Computed values

Cs₂ZrBr₅I [I4mm, No. 107] ((100) biaxial strain, ε = -0.8%) was studied in SevenNet-l3i5 (machine-learned potential), where its volume equals 40.5 Å³/atom.

SrIr₂As₂ [I4/mmm, No. 139] was studied in PET-OMAD-S (machine-learned potential), where its volume equals 19.7 Å³/atom.

NaIrSe₂ [R-3m, No. 166] was studied in r²SCAN, where its volume equals 20.5 Å³/atom.

Ge₂MoSiO₆ [R3, No. 146] was studied in r²SCAN+rVV10, where its volume equals 13.3 Å³/atom.

Ca₃Cd [Pm-3m, No. 221] was studied in PBEsol+D3(BJ), where its volume equals 30.4 Å³/atom.

RbAgInF₆ [C2, No. 5] was studied in r²SCAN, where its volume equals 19.2 Å³/atom.

Within r²SCAN, Ba4MgCd [P4/mmm] is found to have a volume of 49.0 Å³/atom.

orthorhombic yttrium indium oxide ((010) biaxial strain, ε = -1.6%) was studied in GGA-PBEsol, where its volume equals 12.7 Å³/atom. As measured, unstrained YInO3 (P63cm) has a volume of 13.86 Å³/atom (diffraction).

Within HSE, Pt₂Ag₃ [R-3m, No. 166] is found to have a volume of 16.3 Å³/atom.

Within PET-OMat-S (machine-learned potential), PtAu₃ [C2/m, No. 12] is found to have a volume of 17.2 Å³/atom.

MgHg₄STe₄ [Imm2, No. 44] (uniaxially strained by -1% along [001]) was studied in HISS, where its volume equals 32.0 Å³/atom.

Within r²SCAN, Cs₂AuCl [R3m, No. 160] is found to have a volume of 45.1 Å³/atom.

Within r²SCAN, LiScTe₂ [P-3m1, No. 164] is found to have a volume of 26.0 Å³/atom.

Within GGA-PBEsol, Sn₂Zn₂Se₃Te [Cm, No. 8] is found to have a volume of 27.1 Å³/atom.

Within PET-OMat-S (machine-learned potential), Nb₅Pt [Cmmm, No. 65] is found to have a volume of 17.8 Å³/atom.

Rb2NaNbO4 [I-42m] was studied in GGA-PBEsol, where its volume equals 20.7 Å³/atom.

Na₂ScO₆Cl [R-3, No. 148] was studied in MS2, where its volume equals 10.1 Å³/atom.

Within DFT-LDA, Y2WN4 [Fddd] is found to have a volume of 14.3 Å³/atom.

Within GGA-PBEsol, InGa₅AlSb₇ [R3m, No. 160] is found to have a volume of 29.5 Å³/atom.

GeS [P213] was studied in GGA-PBEsol, where its volume equals 19.1 Å³/atom. Measurements on GeS (Pnma) find a volume of 20.48 Å³/atom (diffraction).

Within DFT-LDA, Pd2RhAl3 [P-3m1] is found to have a volume of 13.5 Å³/atom.

Within r²SCAN+SOC, AgScAu2Si2 [Amm2] is found to have a volume of 17.5 Å³/atom.

Ta₂NbSi [Ama2, No. 40] ((010) biaxial strain, ε = +1%) was studied in WC, where its volume equals 16.5 Å³/atom.

V₂Pt₃Zn [P4/mmm, No. 123] was studied in HSE, where its volume equals 14.0 Å³/atom.

Within HISS, YGe₃ [Cmcm, No. 63] is found to have a volume of 20.4 Å³/atom.

Within MACE-MPA-0+D3(BJ) (machine-learned potential), ThSe₂Cl₂ [C2/m, No. 12] ((001) biaxial strain, ε = +1.5%) is found to have a volume of 29.2 Å³/atom.

Within rMS-RPBEl, BaPdZnAl [R3m] is found to have a volume of 25.2 Å³/atom.

Within rVV10, Hf₂TiTe₆ [P-3m1, No. 164] ((0001) biaxial strain, ε = -2%) is found to have a volume of 29.4 Å³/atom.

AuInSSe [I212121] was studied in optB88-vdW, where its volume equals 26.8 Å³/atom.

BaZrWO₆ [P312, No. 149] was studied in GGA-PBEsol, where its volume equals 15.6 Å³/atom.

Within LAK, MoSiGe [P3₂12, No. 153] is found to have a volume of 14.5 Å³/atom.

Within HSE, theta-MnN [I4/mmm] (+1.5% uniaxial strain along [110]) is found to have a volume of 9.5 Å³/atom.